DFT results

Zn3S2Te (I-4m2) by PBEsol => lowest zone-center optical phonon frequency (negative if imaginary) 57.27 cm⁻¹
CaBa4Se3S2 (Cm), cell parameters taken from CaPb4Se3S2 by r2SCAN => lowest zone-center optical phonon frequency (negative if imaginary) 53.90 cm⁻¹, average ε∞ 5.246, direction-averaged n(0) 2.291
BaAg2Si2 (I4/mmm), cell parameters taken from BaAg2Ge2 by r2SCAN => lowest zone-center optical phonon frequency (negative if imaginary) 56.10 cm⁻¹
CsIrTe2 (P6_3/mmc) by PBEsol => lowest zone-center optical phonon frequency (negative if imaginary) 26.40 cm⁻¹
PtS2 (P6_3mc) by rVV10 => lowest zone-center optical phonon frequency (negative if imaginary) 27.49 cm⁻¹, average κL at 300 K 71.77 W/m·K, 300 K lattice thermal conductivity (LTC) transverse to the c axis 105.9 W/m·K, mean κ_lat of the monoisotopic crystal at T = 300 K 74.82 W/m·K; vs experimental value: PtS2 (P-3m1): thermal conductivity = 85.6 W/(m K) (film, 4 nm, in the basal plane, 295 K, optothermal Raman)
SrSc2O4 (Pnma) by rigid-ion Morse (force field) => lowest zone-center optical phonon frequency (negative if imaginary) 93.86 cm⁻¹
MgGeAs2 (I-42d) by LDA => lowest zone-center optical phonon frequency (negative if imaginary) 61.83 cm⁻¹
MgCdZn2Te4 (I-42m) by PET-MAD-S 1.6+D3(BJ) (machine-learned potential) => lowest zone-center optical phonon frequency (negative if imaginary) 50.21 cm⁻¹, average κL at 300 K 7.718 W/m·K, 300 K lattice thermal conductivity (LTC) transverse to the c axis 8.081 W/m·K, lattice thermal conductivity κL along c at 300 K 6.992 W/m·K, mean κ_lat of the monoisotopic crystal at T = 300 K 7.942 W/m·K
AuInSn (Ima2) by r2SCAN => lowest zone-center optical phonon frequency (negative if imaginary) 13.70 cm⁻¹
RbSrCaO6I (R3) by r²SCAN+D4 => lowest zone-center optical phonon frequency (negative if imaginary) 85.55 cm⁻¹, average ε∞ 3.032, direction-averaged n(0) 1.741, optical anisotropy Δn (ne − no) 0.024
MgZn4Te5 (I-4m2) by PBEsol => lowest zone-center optical phonon frequency (negative if imaginary) 35.59 cm⁻¹, average ε∞ 8.248, direction-averaged n(0) 2.872
Cu2In2Sn (P-3m1) by PBEsol => lowest zone-center optical phonon frequency (negative if imaginary) 60.30 cm⁻¹
ZrIrCu (Cmcm) by PET-OMAD-S (machine-learned potential) => lowest zone-center optical phonon frequency (negative if imaginary) 95.98 cm⁻¹
ScGaAl2N4 (P-42m), +0.5% biaxial strain parallel to (001) by r2SCAN => lowest zone-center optical phonon frequency (negative if imaginary) 223.2 cm⁻¹, average κL at 300 K 70.24 W/m·K, 300 K lattice thermal conductivity (LTC) transverse to the c axis 71.61 W/m·K, lattice thermal conductivity κL along c at 300 K 67.51 W/m·K, mean κ_lat of the monoisotopic crystal at T = 300 K 71.94 W/m·K
MgHfRh4Zn2 (P4/mmm) by PBEsol => lowest zone-center optical phonon frequency (negative if imaginary) 88.84 cm⁻¹, 300 K lattice-scattering resistivity in the basal plane 9.032 uOhm cm, ρph(300 K) along c 9.276 uOhm cm, electron-phonon coupling constant λ 0.169, electron mean free path at 300 K 15.51 nm
BaYAgSe3 (Cmcm) by r2SCAN => lowest zone-center optical phonon frequency (negative if imaginary) 46.42 cm⁻¹